(112̄0) ZrNb₃C₃ surface in R3m, No. 160, t_film = 7.9 Å / r2SCAN / workfunction: 3.36 eV
rhombohedral Cs₄PbBr₆, Cu replacing Pb, on 1 of 4 sublattice sites / HSE06 / theoretical max. energy gap near EF: 2.671 eV / theoretical energy gap between occupied and unoccupied states: 2.130 eV / net μ_spin per cell: 1 Bohr magnetons / maximum site-projected spin moment: 0.575 Bohr magnetons [lab value: undoped Cs4PbBr6 (R-3c): optical gap = 3.9 eV (Pb2+ A-band transition energy)]